r²SCAN+rVV10 run on monoclinic ordered MgBe3Te1.5Se2.5 (Pm) finished: density = 4.31 g/cm³, cohesive energy = 3.84 eV/atom
r2SCAN run on PrClF2 (P21/m) (remark: 4f moments left out) finished: net moment = 0.00 μB/atom
r2SCAN run on Co3Al2Ge4 (P-3m1) finished: net moment = 0.00 μB/atom
r²SCAN+rVV10 run on trigonal Sr9Bi2Te6 (P-3m1), neutral tellurium vacancy finished: change of the net moment by a vacancy = 0.00 μB
r2SCAN run on tetragonal Ti2CoNiSb2(1 0 1) slab (P-4m2), treated as non-magnetic finished: surface energy = 1.50 J/m2
r2SCAN run on monoclinic La2MgSnO6 (P21/c) finished: shear modulus = 79 GPa, Young's modulus = 202 GPa
r²SCAN+rVV10 run on LiTiIO6 (R-3) finished: bulk modulus = 58 GPa
HSE06 run on tetragonal ordered In2Se2.5S0.5 (I-4m2) finished: computed band gap = 1.05 eV
a learned potential, on slabs that it relaxed and DFT didn't run on monoclinic Pb6Zr5Se16 (C2/m) finished: mean surface energy of the equilibrium shape, from slabs that a learned potential relaxed and DFT didn't = 0.34 J/m², share of the equilibrium shape on its main form of face, from slabs that a learned potential relaxed and DFT didn't = 54 %, flatness of the equilibrium shape, from slabs that a learned potential relaxed and DFT didn't = 2.49, elongation of the equilibrium shape, from slabs that a learned potential relaxed and DFT didn't = 1.11, sphericity of the equilibrium shape, from slabs that a learned potential relaxed and DFT didn't = 0.78
r2SCAN run on Lu3Ga5O12 garnet finished: net moment = 0.00 μB/atom
r2SCAN run on tetragonal CuAlSnGeN4 (I-4) finished: energy of formation = -0.34 eV/atom
r2SCAN run on Pt6AlSn5 (P-62m) finished: bulk modulus = 146 GPa
r2SCAN run on tulameenite (FePt2Cu), neutral iron vacancy finished: change of the net moment by a vacancy = 4.5 μB
r2SCAN run on KTa3S6 (P-62m) finished: energy of formation = -1.38 eV/atom
r2SCAN run on cubic Rh2FeAl(3 3 1) slab (Fm-3m) finished: surface energy = 2.30 J/m2
band alignment (HSE06, as a correction to r²SCAN) run on Sr5LaAlHf3Ge2O18 (P3), (11-20) surface finished: barrier for electrons from GaN by HSE06 = 2.18 eV, barrier for holes from GaN by HSE06 = 1.03 eV, limiting barrier from GaN by HSE06 at the most stable face = 1.03 eV
r²SCAN+rVV10 run on monoclinic Mg(BF4)2 (magnesium tetrafluoroborate) (C2/m) finished: volume = 10.8 Å³/atom
optB88-vdW run on tellurantimony (antimony(III) telluride) finished: volume = 34.0 Å³/atom; vs observed: volume 31.24 Å³/atom (diffraction)
r²SCAN+D4 run on tetragonal Ta52SiSe26 (P4) finished: density = 11.95 g/cm³, energy above competing phases = 55 meV/atom, states at Fermi level = 0.54 per eV per atom
r²SCAN+rVV10 run on monoclinic ZrNb2S7 (P21/m) finished: bulk modulus = 45 GPa
r2SCAN run on CaCoSi (P4/nmm) finished: energy of formation = -0.48 eV/atom
r2SCAN run on monoclinic Ba4Y2Au2ThO8 (C2/m) finished: volume = 20.3 Å³/atom
r2SCAN run on monoclinic Ti3TaOs5Ge(0 0 1) slab (P21/m) finished: surface energy = 2.62 J/m2
r²SCAN+rVV10 run on rhombohedral Y2Mn3Te3O18 (R-3c) finished: density = 5.26 g/cm³, energy above competing phases = 17 meV/atom, cohesive energy = 5.00 eV/atom
r²SCANh run on rhombohedral AcCu7In6O14 (R-3) finished: volume = 14.3 Å³/atom
r2SCAN run on orthorhombic PbPa2O6 (Immm) finished: energy of formation = -3.30 eV/atom
r2SCAN run on hexagonal NbIr3 (P63/mmc) finished: energy of formation = -0.68 eV/atom
r2SCAN run on orthorhombic Tm3Pt2Ga9(0 3 1) slab (Immm) finished: work function = 3.85 eV
r²SCAN+rVV10 run on rhombohedral YInSe2 (R-3m) finished: density = 5.34 g/cm³, energy above competing phases = 32 meV/atom, cohesive energy = 4.59 eV/atom
r2SCAN run on trigonal KLaYPt6 (P-3m1) finished: density = 13.59 g/cm³, energy above competing phases = 35 meV/atom, cohesive energy = 5.68 eV/atom, states at Fermi level = 0.61 per eV per atom
r2SCAN run on tetragonal TaNbO5(1 0 5) slab (I41md) finished: surface energy = 1.24 J/m2
r2SCAN run on rhombohedral NaInO2 (sodium indate) (R-3m), treated as non-magnetic finished: energy of formation = -1.89 eV/atom